Calculated properties

* Cs2UO4 in Cmmm, +1% uniaxial strain along [100]: HSE06 lattice parameter a 9.401 angstrom, lattice parameter b 11.25 angstrom, length of lattice vector c 3.573 angstrom, mass per unit volume 4.990 g cm⁻³, average nearest-neighbor distance ⟨d_NN⟩ 2.297 angstrom, minimum first-shell coordination distance d_min of Cs 2.999 angstrom; vs measured: unstrained Cs2UO4 (tetragonal, I4/mmm): density 6.6 g/cm³ (298 K)
* Ni5Au in P4/mmm: r²SCAN+SOC D(E) averaged from about 0.2 eV below to about 0.2 eV above E_F 1.252 states/eV per atom, maximum site-projected spin moment 0.756 μB, highest atom-resolved orbital moment m_L in absolute value 0.066 μB
* 2H-CuAlO2, +1.5% biaxial strain in the (10-10) plane: rigid-ion Morse (force field) volume 10 A^3/atom; vs measured: unstrained CuAlO2 (P63/mmc): volume 9.99 Å³/atom (diffraction)
* Fe4CoSb4 in I4/m: PBEsol magnetic moment 0.9 μB/atom
* Ta2RuCo3Ni2 in Cmmm: MACE-MPA-0 (machine-learned potential) formation energy from the elements -0.3 eV atom⁻¹
* Nb3Au in Pm-3n, -1.2% biaxial strain in the (001) plane: AM05 D(E) averaged from about 0.2 eV below to about 0.2 eV above E_F 1.447 states/eV per atom
* Ti3MoAl2 in P4/mmm: r²SCAN formation energy from the elements -0.4 eV atom⁻¹
* Ag2SbGaSe4 in Ama2: r²SCAN formation energy from the elements -0.3 eV atom⁻¹
* WTe3 in Cmcm, +5.4% shear strain between [001] and [100]: HSE06 D(E) averaged from about 0.2 eV below to about 0.2 eV above E_F 0.251 states/eV per atom
* D019 WIr3 in P6_3/mmc: HSE06 volume 14 A^3/atom; vs measured: volume 14.35 Å³/atom (diffraction)
* Rb2K2AuBr2Cl in P2/m: LDA formation energy from the elements -1.6 eV atom⁻¹
* IrNi5Cu4 in P4/mmm: PBEsol mass per unit volume 10.99 g cm⁻³, average nearest-neighbor distance ⟨d_NN⟩ 2.479 angstrom, lattice parameter a 2.556 angstrom, length of lattice vector c 17.11 angstrom, Ir-site bond length averaged over the 12 nearest neighbours 2.551 angstrom